Crystal & Symmetry & Case & Theory & Remark & Result & experiment \\
\hline
BaTiSi$_3$O$_9$ & P-6c2 & - & r²SCAN & - & mean atomic volume 13.4 Å³/atom & volume = 13.31 Å³/atom (diffraction) \\
Sr$_2$HfSnO$_6$ & P4/mmm & - & r²SCAN & - & conduction-band effective mass 0.33 m₀ & - \\
SiO2 & P6222 & +1% uniaxial strain along [11-20] & PBE0@PBE & - & calculated smallest direct gap 8.340 eV & unstrained SiO2 (P42/mnm): optical gap = 8.75 eV (single crystal, 290 K, optical absorption threshold) \\
Hf$_2$N$_2$O & P-1 & - & r²SCAN & - & mass density 10.70 g/cm³; average nearest-neighbour interatomic distance 2.053 Å; cell length a 5.445 Å; unit-cell edge length b 5.780 Å; unit-cell parameter c 7.942 Å & - \\
Mn2PCl & P3m1 & - & GGA-PBE & not the ground state & magnetic moment per atom 1.54 μB/atom & - \\
indium antimonide & P6$_3$/mmc & - & DFT-LDA & doubtful: it includes the strain energy of another functional's geometry & total energy per atom referenced to the wurtzite (B4) structure 110.5 meV atom⁻¹ & - \\
VZrSe$_4$ & P-6m2 & - & rev-vdW-DF2 & - & mass density 5.606 g/cm³; average nearest-neighbour interatomic distance 2.613 Å; cell length a 3.519 Å; unit-cell parameter c 12.65 Å; mean distance d$_{avg}$ of the 6 nearest atoms from the Zr site 2.674 Å & - \\
KAlZr$_2$O$_6$ & Amm2 & - & SevenNet-0 (machine-learned potential) & - & lowest zone-center optical phonon frequency (negative if imaginary) 75.75 cm^-1 & - \\